Calculated properties

Task: estimate the HSE06+D3 result for cubic cadmium sulphide (F-43m, no. 216).
Answer: bulk elastic modulus 66 GPa
Experiment gives CdS (wurtzite, P63mc) a bulk modulus of 62 GPa (298 K).

Q: What does PBEsol give for zinc-blende ZnS (F-43m, no. 216)?
A: The bulk elastic modulus is 79 GPa.
In the lab, ZnS (F-43m) shows a bulk modulus of 77 GPa (zincblende).

Task: estimate the r2SCAN result for defect stannite HgIn2Te4.
Answer: bulk elastic modulus 27 GPa
When it is measured, the bulk modulus is 29.9 GPa (defect stannite, single crystal, 77 K or room temperature, ultrasonic pulse superposition).

Q: What does BEEF-vdW give for topaz-OH (Al2SiO4(OH)2) (Pnma, no. 62)?
A: The bulk elastic modulus is 146 GPa.

Task: estimate the OFR2 result for tetragonal zinc difluoride.
Answer: bulk elastic modulus 116 GPa
As measured, it has a bulk modulus of 105.15 GPa (rutile, 296 K, adiabatic, Hill average from single-crystal elastic constants, ultrasonic pulse).

Task: estimate the r²SCAN+D3 result for B3 beryllium telluride.
Answer: bulk elastic modulus 61 GPa
Measurements on it find a bulk modulus of 66.8 GPa.

Q: What does HSE06+D3 give for sillenite bismuth silicon oxide?
A: The bulk elastic modulus is 71 GPa.
In the lab, Bi12SiO20 (I23) shows a bulk modulus of 63 GPa (powder, synchrotron X-ray diffraction under pressure).

Task: estimate the revPBE result for zinc-blende cuprous chloride (F-43m, no. 216).
Answer: bulk elastic modulus 40 GPa
Measurements on it find a bulk modulus of 39.3 GPa (sphalerite).

Q: What does vdW-DF-cx give for lithium calcium aluminum fluoride (P-31c, no. 163)?
A: The bulk elastic modulus is 68 GPa.

Q: What does LDA give for iron(II) aluminate spinel?
A: The bulk elastic modulus is 213 GPa.
In the lab, it shows a bulk modulus of 210.3 GPa (hercinite, adiabatic).

Task: estimate the vdW-DF2, under hydrostatic pressure result for ilmenite ferrous titanate.
Answer: bulk elastic modulus 150 GPa
Experimentally, FeTiO3 (R-3) has a bulk modulus of 170 GPa (ilmenite, 298 K).

Task: estimate the rVV10 result for Zr2InC MAX phase.
Answer: bulk elastic modulus 117 GPa
In experiments on it, the bulk modulus is 127 GPa (211 MAX phase, hexagonal, powder, high-pressure XRD in DAC).

Task: estimate the optB88-vdW result for O3-LCO.
Answer: bulk elastic modulus 153 GPa
As measured, it has a bulk modulus of 149 GPa.

Task: estimate the PBE+D3 result for BaMnF4 (Cmc21).
Answer: bulk elastic modulus 54 GPa

Task: estimate the PBE0 result for rock-salt rubidium chloride (Fm-3m, no. 225).
Answer: bulk elastic modulus 15 GPa
When it is measured, the bulk modulus is 15.6 GPa (ultrasonic).

Q: What does revPBE give for CaTi2O4-type magnesium chromite?
A: The bulk elastic modulus is 171 GPa.
Experimentally, it has a bulk modulus of 185.4 GPa (with its pressure derivative fixed at 4, by x-ray diffraction under pressure).

Q: What does OFR2 give for sphalerite-type cadmium telluride?
A: The bulk elastic modulus is 42 GPa.
Measurements on it find a bulk modulus of 42 GPa (zincblende).

Q: What does BLYP give for CsCl-type LaAg (Pm-3m)?
A: The bulk elastic modulus is 46 GPa.
In experiments on it, the bulk modulus is 48.9 GPa (270 K, from measured elastic constants).

Q: What does revPBE give for mercuric telluride (F-43m, no. 216)?
A: The bulk elastic modulus is 30 GPa.
Measurements on HgTe (F-43m) find a bulk modulus of 47.59 GPa.

Q: What does r²SCAN+rVV10 give for spinel MnV2O4?
A: The bulk elastic modulus is 181 GPa.

Task: estimate the PET-OMAD, Reuss's bound at 300 K, on a structure that the potential relaxed and DFT didn't result for alpha-Sr3(PO4)2 (R-3m).
Answer: bulk elastic modulus 82 GPa
In experiments on Sr3(PO4)2 (R-3m), the bulk modulus is 89.5 GPa (powder, room-temperature synchrotron XRD in multianvil press to 20 GPa).

Q: What does revPBE give for spinel CdCr2Se4 (Fd-3m)?
A: The bulk elastic modulus is 61 GPa.
Experiment gives it a bulk modulus of 81 GPa (powder, 300 K, synchrotron XRD in helium).

Q: What does revPBE give for lead(II) fluoride (Fm-3m, no. 225)?
A: The bulk elastic modulus is 59 GPa.
Measurements on it find a bulk modulus of 63 GPa (cubic, 296 K, adiabatic).

Q: What does revTPSS give for rock-salt sodium iodide?
A: The bulk elastic modulus is 15 GPa.
Measurements on NaI (Fm-3m) find a bulk modulus of 15.1 GPa (rocksalt, 293 K).